We ran rigid-ion Morse (force field) on stannic oxide (SnO2) (space group P6422) and found that its cell volume per atom is 24.0 Å^3/atom. In experiments on SnO2 (P42/mnm), the volume is 11.92 Å³/atom (diffraction). We ran GGA-PBEsol on a nanosheet of indium monosulfide (InS) (biaxial in-plane strain ε = -1.5%) and found that its wavenumber of the lowest-lying optical phonon at the Brillouin zone centre (negative if imaginary) is 40.47 cm-1. When C2SiZr (space group P63mc) is calculated with GLLB-SC, the mh* (harmonic average over directions) is 0.799 m_0. When MoSeTe (space group P-6m2) ((0001)-plane biaxial strain: -1.2%) is calculated with rev-vdW-DF2, the strain energy per atom is 3.953 meV atom⁻¹ and the average of the two in-plane principal stresses (tension taken as positive) is -2.264 GPa. When O4TiV (space group P21/c) (under uniaxial strain of -0.8% in the [100] direction) is calculated with GGA-PBE, the electronic density of states near the Fermi level (within about 0.4 eV) is 0.424 states/eV per atom, the spin polarization near the Fermi level is 90.14 %, the largest single-site spin moment (m_max) is 0.941 Bohr magnetons, the strain energy per atom is 0.472 meV atom⁻¹ and the tension-positive uniaxial stress is -1.584 GPa. We ran BLYP on Hf3N8Ti5 (space group P-4m2) and found that its theoretical electronic band gap is 0.00 eV. We ran GGA-PBE on O6PbSrTi2 (space group P4/mmm) and found that its cell volume per atom is 12.4 Å^3/atom. When monoclinic zirconium dioxide (under uniaxial strain of +1% in the [001] direction) is calculated with GGA-PBEsol, the theoretical minimum vertical band gap is 3.638 eV. As measured, unstrained ZrO2 (monoclinic, P21/c) has a smallest direct gap of 5.3 eV (electron energy loss spectroscopy). We ran GGA-PBEsol on AlAsBBi (space group P3m1) and found that its electronic density of states near the Fermi level (within about 0.2 eV) is 0.368 states/eV per atom and its Fermi-surface average of vF is 8.851 10⁵ m/s. When niobium monocarbide (NbC) (space group P-6m2) is calculated with PET-MAD-S 1.6 (machine-learned potential), the cell volume per atom is 11.7 Å^3/atom. When NbC (Fm-3m) is measured, the volume is 11.16 Å³/atom (diffraction). When Al3InN4 (space group Pm-3m) (at 9 GPa) is calculated with DFT-LDA, the cell volume per atom is 9.1 Å^3/atom. We ran B3LYP on SrMg2N2 (space group P4mm) (-1.5% uniaxial strain along [100], other dimensions held) and found that its theoretical minimum vertical band gap is 2.916 eV. We ran DFT-LDA on NbRu3Al2 (space group P-3m1) (remark: doubtful: it includes the strain energy of another functional's geometry) and found that its formation energy per atom is -0.62 eV/atom. When GeHf2SiTe8 (space group Pmmm) is calculated with PET-OMat-S (machine-learned potential), the cell volume per atom is 31.9 Å^3/atom. When TiW2NbSi4 (space group Pmm2) (-1% uniaxial strain along [010]) is calculated with GGA-PBEsol, the electronic density of states near the Fermi level (within about 0.2 eV) is 0.487 states/eV per atom, the strain energy per atom is 1.232 meV atom⁻¹ and the tension-positive uniaxial stress is -1.970 GPa. We ran PET-OMat-S (machine-learned potential) on Co3NiRuSi10 (space group Cm) and found that its cell volume per atom is 13.4 Å^3/atom.